Hf3N6Ta2Zr (C2) was studied in GGA-PBE, where its formation energy per atom equals -1.5 eV/atom. B2Mo5Si (I4/mcm) (under an applied pressure of 10 GPa) was studied in r2SCAN meta-GGA, where its cell volume per atom equals 12 Å³/atom. Experimentally, B2Mo5Si (I4/mcm) at ambient pressure has a volume of 12.46 Å³/atom (diffraction).